Calculated properties

formula & symmetry & case & method & cell volume per atom [Å3/atom] & experiment \\
\hline
TaZr2W2Mo & Amm2 & - & GAM & 18 & - \\
cubic SrFeO3 & - & - & MS-B86bl & 11 & - \\
greenockite (CdS) & - & +2% uniaxial strain parallel to [0001] & DFT-PBEsol & 25 & unstrained CdS (P63mc): volume = 25.12 Å³/atom (diffraction) \\
GaAl2B2Sb5 & R3m & -0.5% uniaxial strain parallel to [0001] & AM05 & 24 & - \\
Ti2V3CN4 & P-6m2 & - & DFT-r2SCAN & 9 & - \\
SrIn4 & I4/mmm & - & DFT-PBEsol & 28 & - \\
Ge3Si & R3m & - & DFT-r2SCAN & 22 & - \\
CaCuSi3 & I4mm & - & rev-vdW-DF2 & 17 & - \\
AuS & C2/m & -2.25% biaxial strain parallel to (100) & rev-vdW-DF2 & 22 & - \\
Sn4ZrS5Se5 & P3m1 & - & rVV10 & 25 & - \\
Ca2PtO4 & Cmmm & - & DFT-r2SCAN & 14 & - \\
Ge3C & P63mc & - & GFN1-xTB (tight binding) & 19 & - \\
Cs2CoS2F & P-3m1 & +1.5% uniaxial strain parallel to [0001] & DFT (LDA) & 21 & - \\
AgHg2AlTe4 & I-42m & - & DFT-HSE06 & 33 & - \\
h-TiAl2 & - & -2% biaxial strain parallel to (100) & AM05 & 15 & unstrained TiAl2 (Cmmm): volume = 16.09 Å³/atom (diffraction) \\
LuLi2GaS4 & I-4 & - & PBEsol+D3(BJ) & 21 & - \\